Computed values

Zn4P6N12Se [I-43m], O substituting for N, 1 in 24 by r2SCAN meta-GGA → theoretical largest spacing between adjacent energy levels near the Fermi level 4.500 eV, theoretical highest occupied to lowest unoccupied eigenvalue gap 0.000 eV
Al2CoRh [Fm-3m] by MS-B86bl → mean density of states in a window of roughly ±0.2 eV centred on E_F 0.336 states/eV per atom, mean magnitude of the group velocity on the Fermi surface 3.876 10⁵ m/s
(11-20) CGe6Si surface [R3m], 3.8 Å thin film by r2SCAN meta-GGA → surface energy γ 0.7 J m-2
Cu2RbS4V [Ama2], Cs-for-Rb substitution, 1/4 substitution by r2SCAN meta-GGA → theoretical largest spacing between adjacent energy levels near the Fermi level 1.287 eV, theoretical highest occupied to lowest unoccupied eigenvalue gap 1.287 eV [measured: undoped Cu2RbS4V (Ama2): band gap 1.45 eV (optical measurement)]
ordered RuGe0.2Si0.8 [P4/mmm] by AM05 → mean density of states in a window of roughly ±0.2 eV centred on E_F 0.103 states/eV per atom
(110) Cu8Si surface [I4/mmm], 16.0 Å thin film by r2SCAN meta-GGA → mean density of states in a window of roughly ±0.2 eV centred on E_F 0.307 states/eV per atom
Cs2KCr3Te6 [C2/m] by r2SCAN meta-GGA → orientationally averaged effective hole mass (harmonic average) 0.405 m_e, Hill shear modulus 20.69 GPa, Young's modulus E in the Hill approximation 51.69 GPa, largest local magnetic moment (spin contribution) 3.403 Bohr magnetons, mixing energy relative to CsCrTe2 and KCrTe2 in the R-3m structure 10.46 meV atom⁻¹, ν (Hill average) 0.249
AsClTe [P3m1] by rVV10 → B_0 36 GPa
(110) FeInRh2 surface [Fm-3m], 6.5 Å thin film by vdW-DF-cx → mean density of states in a window of roughly ±0.2 eV centred on E_F 0.703 states/eV per atom, spin polarization around the Fermi energy -42.51 %, largest local magnetic moment (spin contribution) 3.331 Bohr magnetons
(010) BeS2Zn surface [Pmc21], 6.3 Å thin film by mTASK → conduction band minimum below the vacuum level 1.5 eV
(110) tin monosulfide surface [P4/nmm], 8.8 Å thin film by DFT (PBEsol) → surface energy γ 0.3 J m-2
Ag3S8Zr3 [R-3m] by HSE06 hybrid DFT → mean density of states in a window of roughly ±0.4 eV centred on E_F 0.252 states/eV per atom
AgAl2Au3Hg2Sc8 [Cm] by DFT (PBEsol) → mean atomic volume 20 Å^3/atom
Co6Ir6Mo3Nb [Imm2] by DFT (PBEsol) → net magnetic moment μ 0.2 μB/atom
Br4CrLi [P2/m], sheet, 2-layer stack by HSE06 hybrid DFT → theoretical VBM–CBM gap 2.3 eV
(010) Mg2Se3TeZn2 surface [Cm], 10.4 Å thin film by HSE06 hybrid DFT → E_vac − E_VBM 6.4 eV
AuCuLu2 [Pmc21] by r2SCAN meta-GGA → mean atomic volume 21 Å^3/atom
Al4Cu [R-3m] by DFT-LDA → mean density of states in a window of roughly ±0.2 eV centred on E_F 0.380 states/eV per atom
CMn6N2 [P-31m], neutral Mn vacancy defect, calculated in a cell of 27 atoms by DFT (PBEsol) → mean density of states in a window of roughly ±0.4 eV centred on E_F 0.895 states/eV per atom, spin polarization around the Fermi energy 17.32 %, total spin moment m_s of the cell 28.33 Bohr magnetons, largest local magnetic moment (spin contribution) 1.829 Bohr magnetons
neodymium metaborate [C2/c] by DFT (PBEsol) → cell parameter a 9.738 Å, unit-cell edge length b 8.033 Å, c lattice constant 6.334 Å, mass density 4.530 g/cc, avg. NN distance r_NN 1.474 Å, β (conventional cell) 126.2 deg [measured: a = 9.832, b = 8.093, c = 6.377 Å (single crystal, single-crystal X-ray diffraction, on the paper's own axes)]
AlCa2NbO6 [P21/c] by HSE06 hybrid DFT → theoretical minimum direct band gap 5.247 eV
(10-10) Ga2Pt2Rh surface [P-3m1], 10.7 Å thin film by r²SCAN+SOC → theoretical VBM–CBM gap 0.0 eV
Zr5TiNbBi [Amm2] by DFT (PBEsol) → B_0 105 GPa
CaV2O5 [P21/m], Ag substituting for V, 1 in 8 by r²SCAN+rVV10 → total spin moment m_s of the cell 2 Bohr magnetons, largest local magnetic moment (spin contribution) 0.747 Bohr magnetons
(100) AgPrSb2 surface [P4/nmm], 6.5 Å thin film by DFT (PBEsol) → mean density of states in a window of roughly ±0.2 eV centred on E_F 2.111 states/eV per atom, spin polarization around the Fermi energy 67.12 %, largest local magnetic moment (spin contribution) 2.164 Bohr magnetons
ordered GaTe0.375Se0.625 [Pm], neutral Te self-interstitial, calculated in a cell of 32 atoms by r²SCAN+D3(BJ) → displacement d_max of the most displaced host atom 0.794 Å
(100) Co2Ge2Y surface [P4/nmm], 4.0 Å thin film by HSE06 hybrid DFT → theoretical VBM–CBM gap 0.0 eV
Pt2NiCuAl6 [P3m1], neutral Pt interstitial, 30-atom cell by HSE06 hybrid DFT → mean density of states in a window of roughly ±0.4 eV centred on E_F 0.173 states/eV per atom
(010) MnNaO4Rb2 surface [P21/m], 14.9 Å thin film by HSE06 hybrid DFT → avg. NN distance r_NN 2.044 Å, film thickness measured between the outermost atomic centers 14.11 Å, shortest interatomic distance 1.656 Å
(110) Fe2PdTi3 surface [P4/mmm], 8.1 Å thin film by HSE06 hybrid DFT → E_vac − E_F 4.4 eV
(110) fluorite-type samarium dihydride surface, 9.6 Å thin film by DFT (PBEsol) → film thickness measured between the outermost atomic centers 7.748 Å, shortest interatomic distance 2.261 Å
vanadium oxytrifluoride [P21/c], sheet, layer count 1 by HISS → theoretical VBM–CBM gap 6.4 eV